Calculated properties

GGA-PBEsol predicts that Co2Fe(11-20) surface in No. 187 (6.1 Å film) has a mean distance to the nearest neighbour of 2.373 Å, a distance between the film's outermost nuclei of 5.008 Å and a shortest distance between two atoms of 2.330 Å.
GFN1-xTB (tight binding) predicts that Co substituting for Si (site 2 of 5) in CSi5 in P3m1 (1 in 20) has a density of states within about 0.4 eV of the Fermi level of 0.356 states/eV per atom.
GGA-PBEsol gives magnesium metasilicate in No. 161 a volume of 8.4 Å³/atom. Measurements on MgSiO3 (Pbca) find a volume of 10.42 Å³/atom (diffraction).
GGA-PBEsol gives In2Sc3N5 in C2/m a density of 6.134 g/cm³, a mean distance to the nearest neighbour of 2.235 Å, a lattice constant a of 10.65 Å, a lattice constant b of 3.222 Å, a lattice constant c of 7.834 Å and a β of the conventional cell of 119.0 °.
r²SCAN gives parascandolaite (potassium magnesium fluoride) a lattice constant a of 3.981 Å. In experiments on it, a = 4.01 Å (E2_1 (perovskite type)).
GGA-PBE gives Al2Ga2AsPSb2 in Pm a longitudinal speed of sound in a polycrystal of 4.802 km/s, a transverse speed of sound in a polycrystal of 2.760 km/s and an elastic Debye temperature of 307.8 K.
r²SCAN+D3(BJ) gives germanium-I(001) surface (12.8 Å film, hydrogen-capped) an ionization potential of 4.72 eV.
GGA-PBEsol predicts that GeSiCSn in R3m has a lattice constant a of 3.725 Å and a lattice constant c of 18.36 Å.